Calculated properties

rhombohedral Ba4HfTi3O12 (R3m) | DD-RSH-CAM with spin-orbit coupling | calculated energy band gap 5.3 eV
hexagonal CsVI3 (P63/mmc) | HSE06 hybrid DFT | calculated energy band gap 3.7 eV
cubic scandium fluoride (Fd-3m), spin-paired calculation | r2SCAN meta-GGA | calculated energy band gap 7.5 eV
trigonal Ba2Cd(CN)6 (P-3m1) | r2SCAN meta-GGA | calculated energy band gap 4.5 eV
monoclinic RbMo3O6S2 (C2/m) | r2SCAN meta-GGA | calculated energy band gap 0.6 eV
monoclinic iron oxyhydroxide (P2/c) | r2SCAN+rVV10 | calculated energy band gap 1.2 eV
monoclinic C2N2SF2 (P21/m) | r2SCAN+D4 | calculated energy band gap 3.7 eV
rhombohedral Rb2Pb(TeO3)2 (R-3m) | HSE06 hybrid DFT | calculated energy band gap 3.8 eV
tetragonal ScBe2Si2 (I4/mmm) | r2SCAN meta-GGA | calculated energy band gap 0.0 eV
rhombohedral SrCa(CO3)2 (R-3) | DD-r2SCANH with spin-orbit coupling | calculated energy band gap 9.3 eV
SmIr (Pm-3m) | DFT (PBE) (remark: 4f levels left out) | calculated energy band gap 0.0 eV
orthorhombic Zn2NCl (Pna21) | DFT (PBE) | calculated energy band gap 2.2 eV; vs experimental value: band gap 3.21 eV
orthorhombic cesium hexafluorohafnate (Cmcm) | HSE06 hybrid DFT | calculated energy band gap 8.9 eV
orthorhombic potassium trithiostannate (Pnma) | r2SCAN meta-GGA | calculated energy band gap 1.2 eV
orthorhombic TlCuTe (Pnma) | HSE06 hybrid DFT | calculated energy band gap 0.6 eV
Sm4ThCo2B6 (R-3m) | r2SCAN meta-GGA (remark: 4f levels left out) | calculated energy band gap 0.0 eV